First-principles data

compound, space group, system, measured, functional, remark, result
PbIn₂O₅, #62, -, -, HSE06, -, calculated band gap 1.4 eV
Sc₂GeAs, #63, -, -, r2SCAN+rVV10, -, shear modulus 60 GPa; modulus of elasticity 148 GPa
CoTeO₄, #14, -, -, "harmonic phonons (r2SCAN, with PBEsol+U's Born charges)", -, "zero-point energy E_ZP from r2SCAN phonons 69.6 meV/atom; highest phonon frequency calculated with r2SCAN 716 cm-1; r2SCAN minimum phonon frequency ω_min over cell-doubling modes (< 0 if imaginary) 81 cm-1; first phonon band gap edge ratio from r2SCAN (upper/lower, 1 when there is no gap) 1.04; r2SCAN harmonic volumetric specific heat at 298 K 2.797 MJ/(m³·K)"
Sr5Bi2O2, P4/mmm, -, -, HSE06, -, enthalpy of formation -1.8 eV/atom
monazite-type CaSO₄, #14, -, "CaSO4 (anhydrite, Cmcm): bulk modulus 56.1 GPa (adiabatic)", r2SCAN, -, K_0 76 GPa
SrAl₃Si, #107, -, -, r2SCAN, -, enthalpy of formation -0.3 eV/atom
CuCr₂Se₄, #227, -, "ordered moment 2.64 μB (single crystal, for Cr, polarized neutron diffraction), saturation moment per atom 0.7243 μB (single crystal, saturation magnetization)", r2SCAN, -, maximum local magnetic moment 2.86 μB; saturation magnetization 0.44 T; absolute spin polarisation at the Fermi level 52 %; E(lowest non-FM order) − E(FM) 38 meV per magnetic atom
Na₂ZnPtO₄, #10, -, -, r2SCAN's bands fitted to HSE06's (with spin-orbit coupling), -, E_g used (HSE06+SOC) 2.70 eV
In₄PS₈, #216, -, -, r2SCAN, -, enthalpy of formation -0.4 eV/atom
Fe₃Co₄Ge, #123, (001) slab, -, r2SCAN, -, E_surf 2.4 J/m2
orthorhombic MgGeN₂, #33, "temperature: 300, mass of: Ge, mass: 28.1", -, "Boltzmann equation in the hybrid HSE06, with Ge's mass set to 28.1", -, "orientationally averaged κ_ph at room temperature from the BTE with HSE06 force constants and an artificial mass for one element 77.83 W m-1 K-1; largest principal value of the HSE06 BTE lattice thermal conductivity tensor at room temperature after mass substitution on one element 79.46 W m-1 K-1; lowest directional κ_L at room temperature from the HSE06 phonon Boltzmann transport equation with one element's mass modified 76.68 W m-1 K-1; lattice thermal conductivity anisotropy ratio κ_max/κ_min at room temperature (BTE, HSE06, one element's mass changed) 1.04; directionally averaged lattice thermal conductivity of the isotopically pure crystal at room temperature from the Boltzmann transport equation using HSE06, with an altered atomic mass for one element 83.83 W m-1 K-1; mean relative phonon linewidth at room temperature (BTE, HSE06, one element's mass changed) 0.36 %"
In₂TiO₅, #62, -, -, the Wannier-Mott model (on r2SCAN's masses and permittivity), by the Wannier-Mott model, calculated E_b of the optical-gap exciton 0.16 eV